MgLa2Ir4Si3 [C222] by HISS => average DOS within approximately ±0.4 eV of the Fermi level 0.416 states/eV per atom
La<sub>6</sub>NSe<sub>3</sub>S<sub>2</sub> [C2/m], neutral La monovacancy (site 2 of 2), 36-atom cell by DFT-PBEsol => average DOS within approximately ±0.4 eV of the Fermi level 0.422 states/eV per atom
Fr<sub>2</sub>Na<sub>3</sub>I<sub>5</sub> (0 1 0) [C2/m], 9.9 Å film by DFT-HSE06 => calculated minimum direct band gap 3.862 eV
Ba<sub>2</sub>NiP [R3m] by DFT-PBEsol => average DOS within approximately ±0.4 eV of the Fermi level 0.666 states/eV per atom
B<sub>3</sub>P<sub>2</sub>As [Pmm2], neutral antisite As on the B sublattice (site 3 of 4), 24-atom cell, from the pure elements by SevenNet-l3i5 (machine-learned potential) => defect formation energy 1.5 eV
rock-salt HfC [Fm-3m], Sb substituting for Hf, 1 in 16 by DFT-r2SCAN => average DOS within approximately ±0.4 eV of the Fermi level 0.145 states/eV per atom
Sc<sub>2</sub>ZnAl<sub>3</sub> [Pmm2], neutral Sc monovacancy (next to 10 Al, 2 Sc and 2 Zn), 36-atom cell by DFT (LDA) => average DOS within approximately ±0.4 eV of the Fermi level 0.545 states/eV per atom
Mo<sub>2</sub>Ge<sub>3</sub> [C2/m], neutral Ge monovacancy (site 3 of 3), 30-atom cell by DFT-r2SCAN => average DOS within approximately ±0.4 eV of the Fermi level 0.513 states/eV per atom
MgCd<sub>2</sub>SSe<sub>2</sub> [Imm2], As replacing Se, 1 in 10 by DFT-HSE06 => energy of substitution 2.5 eV
TiNiCu2 [P4/nmm] by DFT-PBEsol => heat of formation -0.2 eV atom⁻¹
Cd3HgGe2Te8 [C2] by r²SCAN+rVV10 (remark: doubtful: it includes the strain energy of another functional's geometry) => alloy formation enthalpy from the I-42m parent compounds Hg<sub>2</sub>GeTe<sub>4</sub> and Cd<sub>2</sub>GeTe<sub>4</sub> 0.642 meV per atom
USb<sub>2</sub> [P4/nmm] by rVV10 => average DOS within approximately ±0.4 eV of the Fermi level 1.930 states/eV per atom, largest on-site spin moment 1.782 μB [observed: ordered moment 1.9 μB (single crystal, for U, elastic neutron scattering)]
D03-ordered Fe<sub>3</sub>Al, Zr replacing Al, 1 in 8 by DFT-r2SCAN => energy of substitution 0.9 eV
Sr<sub>3</sub>Mn<sub>2</sub>O<sub>7</sub> [I4/mmm], neutral O monovacancy (site 3 of 3), 48-atom cell, from the pure elements by DFT-r2SCAN (remark: not the ground state) => defect formation energy 2.3 eV
LaSc<sub>2</sub>Ga<sub>2</sub> [I4/mmm] by DFT-PBEsol => average volume per atom 23 A^3/atom
TlCrOsO6 [P312], neutral Tl interstitial, 27-atom cell by DFT-HSE06 (remark: doubtful: the moment doesn't fit the electron count, so bands are partly filled on this k-mesh) => calculated HOMO-LUMO energy gap ΔE<sub>HL</sub> 0.000 eV, net spin magnetization integrated over the cell 11.25 μB, largest on-site spin moment 2.646 μB